DFT results

formula & space group & case & theory & remark & result & experimental value \\
\hline
Au$_2$CdGeS$_4$ & No. 31 & in the Ag$_2$CdGeS$_4$ lattice & r2SCAN & - & E$_{onset}$ (α = 10 μm⁻¹) 2.625 eV; R at 589 nm 25.62 %; refractive index at a wavelength of 589 nm 3.018; refractive index at a wavelength of 193 nm 2.189; absorption index k at 193 nm 1.639 & - \\
MoReS$_2$Te$_2$ & No. 8 & shear strain of +3.6% between the [001] and [010] directions & r2SCAN+D3(BJ) & - & mean density of states in a window of roughly ±0.4 eV centred on E$_F$ 0.236 states/eV per atom; strain energy 5.673 meV/atom; τ 2.336 GPa & - \\
MgTlAlTe4 & I-4 & on the lattice of MgInAlTe4 & PBEsol & - & C$_{33}$ 41.11 GPa; C$_{44}$ 20.24 GPa; ν$_H$ 0.278; polycrystalline P-wave velocity 2.931 km/s; transverse wave speed c$_T$ in a polycrystalline solid 1.625 km/s; elastic Debye temperature θ$_D$ 168.5 K & - \\
Ag$_{10}$Te$_4$SeS & No. 5 & pressure: 3 GPa & r2SCAN & - & cell parameter a 4.524 Å; cell parameter along the b axis 13.33 Å; lattice constant c 12.73 Å; density ρ 7.363 g cm⁻³; average nearest-neighbor distance 2.603 Å; distance from tellurium to the closest atom in its first coordination shell 2.707 Å & - \\
MoCo$_3$Si$_4$ & No. 146 & -0.5% (0001) biaxial strain & OFR2 & - & mean density of states in a window of roughly ±0.2 eV centred on E$_F$ 0.730 states/eV per atom & - \\
hexagonal LiO & - & under uniaxial strain of +1.5% in the [1-100] direction & AM05 & - & conduction-band effective mass 0.89 m_e & - \\
C$_{17}$H$_{10}$FN$_3$O$_2$ & No. 2 & pressure: 3 GPa & GW (G0W0@r2SCAN) & - & theoretical band gap 3.8 eV & - \\
InSnS3 & C2/m & on the lattice of InGeS3 & vdW-DF-cx & - & harmonic average of the effective mass of holes over crystal directions 0.623 m_e & - \\
TaMo$_3$S$_2$Se$_4$Te$_2$ & No. 156 & - & HSE06+D3(BJ) & - & theoretical band gap 0.0 eV & - \\
W$_2$Co$_3$Cu & No. 166 & - & r2SCAN & - & atomic volume 12 A^3/atom & - \\
TmMn$_2$Sn$_2$ & No. 139 & - & LDA+U & - & net magnetic moment μ 1.1 μ_B/atom & - \\
ZrTiSi$_3$ & No. 65 & - & HSE06 & - & atomic volume 17 A^3/atom & - \\
Ni2SiO4 & Fd-3m & at 20 GPa & PBEsol & - & net magnetic moment μ 0.6 μ_B/atom & - \\
FeNiCu$_2$ & No. 119 & - & MACE-MPA-0 (machine-learned potential) & - & atomic volume 12 A^3/atom & - \\
Ni$_4$AgCu & No. 38 & - & PET-OMat-S (machine-learned potential) & - & bulk modulus B$_0$ 159 GPa & - \\
Ag$_7$In & No. 225 & - & optB88-vdW & doubtful: it includes the strain energy of another functional's geometry & ΔH$_f$ 0.0 eV/atom & - \\
Ti$_2$NbMoSe$_8$ & No. 8 & - & HSE06 & - & net magnetic moment μ 0.1 μ_B/atom & - \\
ZrGeO4 & I41/a & -0.5% biaxial strain in the (001) plane & HSE06 & - & atomic volume 10 A^3/atom & unstrained ZrGeO4 (I41/a): volume = 10.41 Å³/atom (diffraction) \\
C14H12N2O4 & P-1 & -0.8% biaxial strain in the (001) plane & DD-RSH-CAM & - & theoretical E$_g$ (direct) 5.829 eV & - \\
ErP & No. 194 & - & r2SCAN & - & atomic volume 23 A^3/atom & - \\
La$_2$SbTe & No. 74 & - & MACE-MPA-0 (machine-learned potential) & - & bulk modulus B$_0$ 51 GPa & - \\
TaPt & No. 221 & - & MS2 & - & ΔH$_f$ -0.3 eV/atom & - \\
PbOsF$_6$ & No. 166 & - & PBEsol & - & ΔH$_f$ -1.9 eV/atom & - \\
Ga2Se2S & R3m & - & HSE06 & doubtful: the cells may differ in a second way, such as a distortion that only some of them made, so their differences needn't come from the stated change & conduction-band effective mass 0.15 m_e & - \\
Co$_2$Pt$_2$Ni$_3$ & No. 160 & - & EAM (force field) & - & C$_{44}$ 56.16 GPa; ν$_H$ 0.356; polycrystalline P-wave velocity 4.438 km/s; transverse wave speed c$_T$ in a polycrystalline solid 2.098 km/s; elastic Debye temperature θ$_D$ 306.5 K & - \\
pyrite-type PtN$_2$ & - & +1.6% (001) biaxial strain & r2SCAN+D3(BJ)+SOC & - & harmonic average of the effective mass of holes over crystal directions 0.281 m_e; strain energy 12.06 meV/atom; mean biaxial stress (tension positive) 12.51 GPa & - \\
MnAu$_5$Al & No. 123 & - & TM & - & net magnetic moment μ 0.0 μ_B/atom & - \\
Li2CdSiSe4 & Pmn21 & - & PBEsol & - & ΔH$_f$ -0.8 eV/atom & - \\
V$_{11}$Co & No. 71 & - & PET-OMat-S (machine-learned potential) & - & atomic volume 13 A^3/atom & - \\
ScTi$_3$N$_4$ & No. 194 & in the YTi$_3$N$_4$ lattice & r2SCAN & - & C$_{33}$ 450.4 GPa; C$_{44}$ 133.0 GPa; ν$_H$ 0.205; polycrystalline P-wave velocity 9.227 km/s; transverse wave speed c$_T$ in a polycrystalline solid 5.620 km/s; elastic Debye temperature θ$_D$ 843.8 K & - \\
Sc3CoZn2 & P4/mmm & - & WC & - & mean density of states in a window of roughly ±0.2 eV centred on E$_F$ 0.720 states/eV per atom; spin polarization P close to the Fermi level 3.10 %; largest local spin magnetic moment μ$_{spin}$ 0.666 μ_B & - \\
Ag$_3$PS$_4$ & No. 31 & - & GLLB-SC & - & harmonic average of the effective mass of holes over crystal directions 0.969 m_e & - \\